Simulation summary

Compound & Space group & Method & Calculated band gap [eV] & experiment \\
\hline
monoclinic In5P3As2 & C2 & SG4 & 0.25 & In5P3As2 (alloy, F-43m): band gap 0.93 eV (film, 4 K, photoluminescence) \\